| formula | space group | method | remark | result | expt. |
|---|---|---|---|---|---|
| Th<sub>3</sub>Ni<sub>4</sub> | Immm | DFT-PBE | - | net magnetization 0.00 μB per atom | - |
| BAs:Be (N_Be = 10^19.6 cm⁻³, T<sub>growth</sub> = 900 °C, anion share = 0.5) | - | HSE (25% exact exchange, 33% in cubic BN) defect energies in mass action | - | log10 of the free hole concentration p in cm⁻³ 19.60; common logarithm of the solubility per cubic centimeter 19.02; dopant supersaturation 0.276 eV | - |
| HfCdB | P-3m1 | DFT (r2SCAN) | - | mass density 10.64 g/cm^3; energy relative to competing phases 6 meV per atom; atomisation energy per atom 5.10 eV per atom; DOS(E<sub>F</sub>) 0.22 per eV per atom | - |
| SrLaNi₄ | F4̄3m | r²SCAN+rVV10 | - | mean atomic volume 16.1 Å3/atom | - |
| La<sub>3</sub>Nb<sub>2</sub>N<sub>6</sub> | I4/mmm | DFT (LDA) | - | mean atomic volume 14.6 Å3/atom | volume = 15.17 Å³/atom (155 K, diffraction) |
| Rb<sub>3</sub>CaH<sub>5</sub> | P4/mmm | DFT (r2SCAN) | - | mean atomic volume 22.8 Å3/atom | - |
| KPt<sub>2</sub>B<sub>2</sub>H (001) surface | P4/mmm | DFT (r2SCAN) | - | surface energy 0.31 J m⁻² | - |
| GeSi grown at 800 °C with 10% Si and Ga doping of 10^19.25 cm⁻³ | - | VASP (PBEsol) | an upper limit | log10 of the compensating charge density in cm⁻³ 12 | - |